First-principles data

ordered Hg₀.₈Zn₀.₂Se (space group R3m), Au atom occupying a Hg lattice site (site 4 of 4), 8.33% Au
functional: PBE
calculated gap between filled and empty levels: 0.000 eV

Bi2MnAlO6 (space group R3)
functional: r²SCAN
remark: doubtful: it includes the strain energy of another functional's geometry
energy of formation: -2.0 eV/atom

InScAl₂O₆ (space group P2₁/c)
functional: PBE
mean distance from In to its 4 nearest neighbours: 2.130 Å

tetragonal perovskite SrHfO₃
functional: r²SCAN
volume: 14 Å³/atom

La₂Y₂N₃F₃ (space group Pm)
functional: PBEsol
lattice constant a: 6.052 Å
lattice constant b: 3.737 Å
lattice constant c: 6.996 Å
β of the conventional cell: 91.65 °

AlB₂P₂As (space group P3m1), (112̄0) facet, 7.0 Å film
functional: r²SCAN+D3(BJ)
remark: doubtful: it includes the strain energy of another functional's geometry
surface energy: 1.2 J/m2

TaAs2 (space group C2/m)
functional: PBEsol
lattice constant a: 9.345 Å
lattice constant b: 3.374 Å
lattice constant c: 7.755 Å
β of the conventional cell: 119.7 °
experiment: a = 9.337, b = 3.385, c = 7.771 Å (monoclinic OsGe2-type, C2/m setting, powder XRD, on the paper's own axes)

TiPt₂S₂Se₄ (space group Cm), two-dimensional (2D) nanosheet, 2 layers
functional: PET-MAD-S 1.6+D3(BJ) (machine-learned potential)
cleavage energy: 0.5 J/m2

ZrTiC (space group R3m), (11-20) surface, 8.0 Å film
functional: LDA
remark: doubtful: it includes the strain energy of another functional's geometry
surface energy: 2.9 J/m2

ZrTaC₂ (space group R3̄m), (101̄0) facet, 5.6 Å film
functional: LDA
remark: doubtful: it includes the strain energy of another functional's geometry
surface energy: 4.0 J/m2

Li₃Ga₂ (space group R3̄m)
functional: PBEsol
energy of formation: -0.3 eV/atom

hexagonal close-packed Ge, (0001) facet, 12.5 Å film
functional: PW91
density of states within about 0.2 eV of the Fermi level: 0.533 states/eV per atom

γ-GaSe (space group R3m), two-dimensional (2D) nanosheet, 2 layers
functional: vdW-DF
ionization energy: 5.6 eV
experiment: GaSe (phase not stated): ionisation energy = 5.4 eV

Sc2Ge2S5 (space group P-3m1)
functional: rev-vdW-DF2
mean electron mass: 0.38 m_e

AlBN₂ (space group P3m1), (112̄0) facet, 8.6 Å film
functional: r²SCAN
ionization energy: 5.3 eV

PdSbTe (space group P2₁3), (001) facet, 10.0 Å film
functional: PBE
density of states within about 0.2 eV of the Fermi level: 0.422 states/eV per atom